With r²SCAN, we obtain for Al2SnSe (space group I-42d) a volume of 26.9 Å³/atom.

Calculations on rhombohedral Ca2PtGaO6 (calcium platinum gallium oxide) (space group No. 148) with LDA yield a volume of 10.9 Å³/atom.

Calculations on KAuICl (space group R3m) with GW (G₀W₀@HSE06) yield a calculated E_gap of 6.09 eV.

Calculations on monoclinic Cd1 S2 Se2 Zn3 (space group No. 8) with rev-vdW-DF2 yield a m_e* of 0.11 m_0.

With r2SCAN+SOC, we obtain for V7Ge (space group Pm-3) a volume of 13.3 Å³/atom.

With GFN1-xTB (tight binding), we obtain for monoclinic Al1 As1 Ga2 P2 (space group No. 8) a lowest optical phonon frequency at Γ (imaginary shown as negative) of 56.06 cm-1.

Calculations on orthorhombic intermetallic TaGa (space group No. 63) with PBEsol yield a volume of 16.0 Å³/atom.

With PET-OMat-S (machine-learned potential), we obtain for NiZnAl (space group Imma) a K_0 of 110 GPa.

Calculations on RbY2CsS4 (space group P-6m2) with PET-OMAD-S (machine-learned potential) (remark: without LO-TO splitting) yield a highest Γ-point phonon frequency of 306 cm-1.

Calculations on tetragonal intermetallic Ti2NiGa (space group No. 123) with PBEsol (remark: without LO-TO splitting) yield a highest Γ-point phonon frequency of 243 cm-1.

Calculations on B20 NiSi (space group P213) (+2.4% uniaxial strain along [111]) with AM05 yield a volume of 11.2 Å³/atom. In the lab, unstrained NiSi (Pnma) shows a volume of 12.09 Å³/atom (diffraction).

Calculations on trigonal As1 In4 P3 (space group No. 156) with PET-MAD-S 1.6 (machine-learned potential) (remark: without LO-TO splitting) yield a highest Γ-point phonon frequency of 327 cm-1.